Simulation summary

## GeS2 (Pc, #7)
DFT-r2SCAN results
remark: doubtful: it includes the strain energy of another functional's geometry
E_f: -0.41 eV per atom
experiment: GeS2 (P21/c): formation enthalpy -125 kJ/mol (at 298 K, by fluorine bomb calorimetry)

## LaY4GaSe4 (Cm, #8)
DFT-r2SCAN results
remark: doubtful: it includes the strain energy of another functional's geometry
E_f: -1.85 eV per atom

## VW3Co4Ge4 (Pm, #6)
BLYP results
remark: doubtful: it includes the strain energy of another functional's geometry
E_f: 0.12 eV per atom

## Mn2Pd3Au6 (C2/m, #12)
WC results
remark: doubtful: it includes the strain energy of another functional's geometry
E_f: -0.15 eV per atom

## hexagonal La2O3 (P-3m1)
DFT (LDA) results
remark: doubtful: it includes the strain energy of another functional's geometry
E_f: -3.74 eV per atom
experiment: formation enthalpy -1794.2 kJ/mol (hexagonal)

## Ba2NbSnO6 (Fm-3m)
DFT-PBEsol results
E_f: -2.61 eV per atom

## ThOI2 (R3m, #160), 2D form, number of layers: 1
DFT (LDA) results
remark: doubtful: it includes the strain energy of another functional's geometry
E_f: -2.64 eV per atom

## Y2Ni2AlGa3 (Cm, #8)
DFT-HSE06 results
E_f: -0.73 eV per atom

## CoIrCu4In6 (C2/m, #12)
PET-OMat-S (machine-learned potential) results
E_f: 0.09 eV per atom

## TaVIrCo2 (Cmmm, #65)
DFT-r2SCAN results
E_f: -0.23 eV per atom

## Ca2ScTaO6 (Fm-3m, #225)
DFT (LDA) results
E_f: -3.44 eV per atom

## KAg2SbSe4 (I-42m, #121)
PET-OMAD-S (machine-learned potential) results
E_f: -0.31 eV per atom

## Ta6NiGe2 (P-62m, #189)
DFT-PBEsol results
E_f: -0.31 eV per atom

## Cu5Sb (C2/m, #12)
SevenNet-0 (machine-learned potential) results
E_f: 0.05 eV per atom

## Nb3Ir5 (Amm2, #38)
revTPSS results
remark: doubtful: it includes the strain energy of another functional's geometry
E_f: -0.49 eV per atom

## Cs2UO4 (I4/mmm, #139)
DFT-r2SCAN results
E_f: -2.84 eV per atom
experiment: formation enthalpy -1926.3 kJ/mol (298 K)

## TaCo6Si6 (P6/mmm, #191)
r2SCAN+rVV10 results
E_f: -0.43 eV per atom

## Ta4Al2CN (P-3m1)
r2SCAN+SOC results
remark: doubtful: it includes the strain energy of another functional's geometry
E_f: -0.68 eV per atom

## Mo4Pd7Pt (C2, #5)
AM05 results
remark: doubtful: it includes the strain energy of another functional's geometry
E_f: -0.17 eV per atom

## KLiPdCl6 (P312, #149)
rSCAN results
remark: doubtful: it includes the strain energy of another functional's geometry
E_f: -1.25 eV per atom

## LaYAgAl (F-43m)
DFT-PBEsol results
E_f: -0.30 eV per atom

## GaSn2As (I-42d, #122)
r2SCAN+SOC results
E_f: -0.07 eV per atom

## Cs3As (P6_3cm, #185)
DFT-HSE06 results
remark: doubtful: it includes the strain energy of another functional's geometry
E_f: -0.30 eV per atom

## Au5Zn4Ge (P4/mmm, #123)
DFT-r2SCAN results
E_f: -0.11 eV per atom

## FeNb2S6 (Cm, #8)
rVV10 results
E_f: -0.98 eV per atom

## Zn5Se2Te3 (Imm2, #44)
r2SCAN+D4+SOC results
remark: doubtful: it includes the strain energy of another functional's geometry
E_f: -0.64 eV per atom

## Zn3V2O8 (R-3m, #166)
DFT-PBEsol results
E_f: -1.96 eV per atom

## YbB6 (Pm-3m)
SCAN results
remark: doubtful: it includes the strain energy of another functional's geometry
E_f: -0.52 eV per atom

## Ti2TaRu6Al3 (P-3m1, #164)
r2SCAN+SOC results
remark: doubtful: it includes the strain energy of another functional's geometry
E_f: -0.84 eV per atom

## TiMn2O6 (P-31m)
DFT-r2SCAN results
remark: not the ground state
E_f: -2.43 eV per atom

## Zr3Zn3N (Fd-3m, #227)
rev-vdW-DF2 results
remark: doubtful: it includes the strain energy of another functional's geometry
E_f: -0.83 eV per atom

## Sc3P2 (Pnma, #62)
MS-B86bl results
remark: doubtful: it includes the strain energy of another functional's geometry
E_f: -1.30 eV per atom